Calculated properties

Formula	Space group	Case	Theory	Remark	Result	lab value
HfSn3S4Se4	-	ultrathin sheet	HSE06@PBE	-	calculated smallest direct gap 1.571 eV	-
Mg3SeTe2	P-6m2	-	MACE-MPA-0 (machine-learned potential)	doubtful: the cell is unstable against strain in DFT	elastic constant C11 79.97 GPa; elastic constant C12 31.92 GPa; elastic constant C13 24.91 GPa; elastic constant C33 113.7 GPa; elastic constant C44 -52.15 GPa	-
InGaS2	P63mc	-	PBE0@PBE	-	calculated smallest direct gap 2.483 eV	-
WGeSi	Cmcm	+2% biaxial strain in the (010) plane, other dimensions held	PBEsol	-	calculated band gap 0.0 eV	-
Li3In2	R-3m	-	PET-OMat-S (machine-learned potential)	-	volume 19 Å³ per atom	volume = 19.18 Å³/atom (diffraction)
VTaSi2	Pmm2	-	MACE-MPA-0 (machine-learned potential)	doubtful: it relaxed to a cell whose proportions differ from the given one's by over 8%	formation energy -0.3 eV per atom	-
Mg2ZnO3	P-3m1	+2% biaxial strain in the (0001) plane	rigid-ion Morse (force field)	-	energy relative to the unstrained cell 6.882 meV/atom; mean in-plane stress, positive in tension 4.697 GPa	-
H4MgCdO4	-	ultrathin sheet	LDA	-	electron affinity 1.9 eV	-
CoC	Pnma	-	r²SCAN	-	net magnetic moment 0.9 μB per atom	-
zhangpeishanite (BaFCl)	-	+2.4% biaxial strain in the (001) plane	PBE+D3(BJ)	-	energy relative to the unstrained cell 4.682 meV/atom; mean in-plane stress, positive in tension 1.248 GPa	-
Ge-IV	-	-	PBEsol	-	volume 21 Å³ per atom	Ge (Fd-3m): volume = 22.64 Å³/atom (298 K, diffraction)
HfWN2	P-6m2	+3.38% shear strain between [0001] and [11-20]	LAK	-	density of states within about 0.2 eV of the Fermi level 0.241 states/eV per atom; mean Fermi velocity 2.677 10⁵ m/s	-